First-principles data

Q: What does PBE+D3(BJ) give for rocksalt lanthanum monoselenide?
A: The volume is 27 Å³/atom.
Measurements on it find a volume of 27.60 Å³/atom (diffraction).

Task: estimate the PBEsol+D3(BJ) result for Al3NP2 in P3m1, trigonal (+0.8% isotropic strain within the (11-20) plane).
Answer: volume 17 Å³/atom

Q: What does PET-OMAD-S (machine-learned potential) give for ZrNbC2 in P4/mmm, tetragonal?
A: The volume is 12 Å³/atom.

Q: What does r²SCAN give for B2 RuGa in Pm-3m, cubic?
A: The volume is 13 Å³/atom.
As measured, RuGa (Pm-3m) has a volume of 13.64 Å³/atom (diffraction).